DFT results

Task: estimate the DFT-LDA result for Ir2TaAl (I4/mmm).
Answer: compression modulus 288 GPa

Task: estimate the r²SCAN+U+rVV10 result for CsKMo₃O₁₀ (Pnma).
Answer: compression modulus 34 GPa

Task: estimate the a hybrid's calculation of manganese's light (HSE06 ΔSCF on r²SCAN+U's structure, scaled to measurement) result for cubic perovskite AgMgF₃.
Answer: Mn²⁺ emission energy 2.13 eV

Q: What does r2SCAN meta-GGA give for the (001) face of Sr₂Si₃O₈ (P2₁/c)?
A: The VBM depth below vacuum is 5.7 eV.

Task: estimate the r²SCAN+U+rVV10 result for Co₂TeO₆ (P3̄1m).
Answer: computed energy band gap 2.7 eV

Measurements on the (111) surface of Pd (Fm-3m) find a work function of 5.55 eV ((111) face).
Task: estimate the r2SCAN meta-GGA result for the (111) face of face-centered cubic palladium.
Answer: workfunction 5.2 eV

Q: What does r2SCAN meta-GGA give for RuOs (P6̄m2) (face: (0 0 1))?
A: The area-weighted mean surface energy from the Wulff construction is 3.42 J m⁻², the surface area fraction of the dominant form on the equilibrium crystal shape is 39 %, the Wulff shape flatness is 1.09, the degree of elongation of the equilibrium particle shape is 1, the degree of sphericity of the equilibrium crystal habit is 0.95 and the formation energy of a 5-nanometer particle is 0.361 eV per atom.

Q: What does the study of adsorption in HSE06+D4 (starting from r²SCAN's structures) give for the (01-2) surface of Mn2TiO5 (P-1)?
A: The HSE06-D4 adsorption energy of OH is -0.11 eV.

Task: estimate the r²SCAN+rVV10 result for the (101̄1) face of LiTaTe₂ (P6₃/mmc).
Answer: γ_surf 0.7 J m⁻²

Experimentally, Pr2Ru3Ge5 (P4/mnc) has a volume of 17.77 Å³/atom (298 K, diffraction).
Task: estimate the DFT (PBEsol) result for Pr₂Ru₃Ge₅ (P4/mnc).
Answer: mean atomic volume 18 Å³/atom

Q: What does r²SCAN+rVV10 give for Mg₅Bi₂Te₂ (P4₂/nmc)?
A: The G is 16 GPa and the modulus of elasticity is 41 GPa.

Q: What does r2SCAN meta-GGA give for GaAl2N3 (I-4m2)?
A: The mean atomic volume is 11 Å³/atom.

Q: What does DFT (PBEsol) give for Zr₈AuAl₂Pb₄N₄ (Pm)?
A: The crystal density is 8.70 g cm⁻³, the energy relative to competing phases is 132 meV atom⁻¹ and the DOS at the Fermi level is 0.42 per eV per atom.

Q: What does r2SCAN meta-GGA give for Sn₅V₆O₂₄ (R3)?
A: The formation energy per atom is -2.2 eV per atom.

Q: What does r2SCAN meta-GGA give for PuMg₇B₁₆ (P6/mmm)?
A: The mean atomic volume is 10 Å³/atom.

Task: estimate the HSEsol result for Ag₁₅Cd₈Ge₈BSe₃₂ (P1).
Answer: computed energy band gap 0.7 eV

Task: estimate the HSE06 hybrid DFT result for Be₂SnSiAs₄ (P222₁).
Answer: computed energy band gap 1.4 eV

Q: What does r2SCAN meta-GGA give for TiV2O4 (Cmmm)?
A: The formation energy per atom is -2.7 eV per atom.

Task: estimate the r²SCAN+rVV10 result for Tl₂Ti₄O₉ (P3̄c1).
Answer: magnetization M 0.0 μ_B/atom

Task: estimate the r2SCAN meta-GGA result for Ta14AuS2 (R-3).
Answer: degree of elongation of the equilibrium particle shape 1, Wulff shape flatness 1, surface area fraction of the dominant form on the equilibrium crystal shape 19 %, area-weighted mean surface energy from the Wulff construction 2.48 J m⁻², formation energy of a 5-nanometer particle 0.039 eV per atom and degree of sphericity of the equilibrium crystal habit 0.97

Task: estimate the r²SCAN+U+rVV10 result for Cu3Ga9O16 (P-1).
Answer: crystal density 6.03 g cm⁻³ and energy relative to competing phases 36 meV atom⁻¹

Q: What does r²SCAN+rVV10 give for the (310) face of Nb₂VAl (Fm3̄m)?
A: The workfunction is 4.0 eV.

Task: estimate the a learned potential, on slabs that it relaxed and DFT didn't result for Cs4MgIn2As4 (Pccm).
Answer: weighted surface energy ⟨γ⟩ from the Wulff construction (slabs optimised with an ML potential, not with DFT) 0.17 J m⁻², relative area of the predominant {hkl} family on the equilibrium crystal shape (ECS), from MLIP-optimized slabs without DFT reoptimization 50 %, flatness of the equilibrium crystal shape from slabs relaxed with a machine-learning potential rather than DFT 1.45, equilibrium morphology elongation (slabs optimised with an ML potential, not with DFT) 3.22 and sphericity of the equilibrium crystal shape from slabs relaxed with a machine-learning potential rather than DFT 0.69

Q: What does r²SCAN+rVV10 give for Ag₄HgGe₂S₇ (Cc)?
A: The magnetization M is 0.0 μ_B/atom.